Simulation summary

Li2Zr3N4 (#186) (non-spin-polarized) was studied in r²SCAN, where its volume equals 11.1 Å³/atom.
Experimentally, NdB2C2 (P4/mbm) has a volume of 10.91 Å³/atom (diffraction). Within r²SCAN, NdB2C2 (#127) is found to have a volume of 11.1 Å³/atom.
ScHfIrPtSb2 (R3m) was studied in r²SCAN, where its volume equals 21.1 Å³/atom.
Cu2ZnBeTe4 (#121) was studied in r2SCAN+rVV10, where its volume equals 24.7 Å³/atom.